Calculated properties

Formula	Symmetry	System	Functional	Result	measured
ordered CdSnS1.5Se0.5	#8	on the lattice of Sn2Pb2S3Se	B1WC	computed smallest direct gap 1.410 eV	-
AgYSe2	#156	-	PBEsol+SOC	computed smallest direct gap 1.395 eV	-
Sr2SiF8	#12	+3% uniaxial strain along [001], other dimensions held	r²SCANh	computed smallest direct gap 8.500 eV; energy relative to the unstrained cell 5.330 meV/atom; uniaxial stress, positive in tension 3.860 GPa	-
InY2RbS4	#187	+2% biaxial strain in the (11-20) plane	DD-RSH-CAM	computed smallest direct gap 3.405 eV	-
Cd2SnSiP4	I-4	+2.4% biaxial strain in the (110) plane, other dimensions held	HISS+SOC	computed smallest direct gap 2.018 eV	-
ordered Sn0.5Ge0.5O2	#119	at 10 GPa	DSH	computed smallest direct gap 5.727 eV	-
Cd2PbTe3	#44	-	DFT-LDA	computed smallest direct gap 1.380 eV	-
Cd2CaRb2Te4	#12	on the lattice of Cs2CaCd2Te4	GW (G0W0@r²SCAN)	computed smallest direct gap 2.650 eV	-
Ba5MgS6	C2/m	-	M06	computed smallest direct gap 3.976 eV	-
K2Cd2F4BrCl	I4mm	-	r²SCAN	computed smallest direct gap 3.707 eV	-
TaSc2LiO6	#146	+2.25% biaxial strain in the (0001) plane, other dimensions held	QSGW	computed smallest direct gap 7.577 eV	-
ordered In0.4Al0.6P	#160	-	WC	computed smallest direct gap 1.577 eV	-
AlP	#136	-1.5% biaxial strain in the (100) plane	RS-DDH	computed smallest direct gap 2.848 eV	unstrained AlP (zincblende, F-43m): smallest direct gap = 3.63 eV (at zone centre, extrapolated to 0 K)
Pb4Cd2S3Se3	C2/m	-	M06-HF	computed smallest direct gap 5.928 eV	-
beta-cristobalite SiO2	#122	+0.8% biaxial strain in the (001) plane	r²SCANh	computed smallest direct gap 7.385 eV; energy relative to the unstrained cell -0.049 meV/atom; mean in-plane stress, positive in tension 0.276 GPa	unstrained SiO2 (P42/mnm): optical gap = 8.75 eV (single crystal, 290 K, optical absorption threshold)
zinc-blende InP	-	-1.5% biaxial strain in the (110) plane	LDA (VWN)	computed smallest direct gap 0.390 eV	unstrained InP (cubic (-43m), F-43m): band gap = 1.35 eV
AlGa2BN4	#111	+0.75% biaxial strain in the (001) plane	DD-r²SCANH	computed smallest direct gap 4.703 eV	-
HgPb3Te4	#160	-	r²SCANh	computed smallest direct gap 1.292 eV	-
ordered Mg0.5Zn0.5O	#187	at 1.5 GPa	GGA-PBEsol	computed smallest direct gap 1.948 eV	Mg0.5Zn0.5O (alloy, P63mc): band gap = 4.5 eV (film)
In4AlP3Sb2	Imm2	at 8 GPa	B3PW91	computed smallest direct gap 1.504 eV	-
ZrAl2BaO6	#164	-	HSE	computed smallest direct gap 4.017 eV	-
Cu2MgTe2	#166	-	HSE12s	computed smallest direct gap 1.665 eV	-
CdZnSe2	I-42d	-	MS2	computed smallest direct gap 1.266 eV	CdZnSe2 (alloy, F-43m): band gap = 2.1 eV (experimental value quoted from Adachi's 2009 compilation)
GaSn2CuO4	#12	+2% uniaxial strain along [001]	HSE12s	computed smallest direct gap 2.518 eV; energy relative to the unstrained cell 2.863 meV/atom; uniaxial stress, positive in tension 3.199 GPa	-